Benchmark for La3RuBr3 (I4132)

Volume: calculated: r2SCAN+rVV10 31.31 Å³/atom | measured: 31.83 Å³/atom (293 K, diffraction)